HSE06 run on CdHgSSe [R3m, no. 160] finished: calculated smallest direct gap = 0.782 eV
LDA run on HfGeTe4 [Cmc21] (remark: doubtful: the gap is so narrow that the bands may be crossed or inverted) finished: calculated smallest direct gap = 0.062 eV
PBE0 run on Cd₄Se₃Te [Pmm2, no. 25] finished: calculated smallest direct gap = 1.778 eV
HSE06@PBE run on Hg₃Bi₂S₂Cl₈ [C2/m, no. 12] finished: calculated smallest direct gap = 4.124 eV; vs lab value: optical gap 3.26 eV (at an unstated temperature, by optical measurement)
WC run on TiZr₂O₆ [Immm, no. 71], at a pressure of 10 GPa finished: calculated smallest direct gap = 1.998 eV
HSE06@PBE run on GeSi₂N₄ [Cc, no. 9] finished: calculated smallest direct gap = 4.945 eV
HSE06@PBE run on WMoO₆ [P4cc, no. 103] finished: calculated smallest direct gap = 2.462 eV
r2SCAN+D3(BJ) run on MgSn₅O₆ [P4mm, no. 99], (001)-plane biaxial strain: -0.75% finished: calculated smallest direct gap = 1.626 eV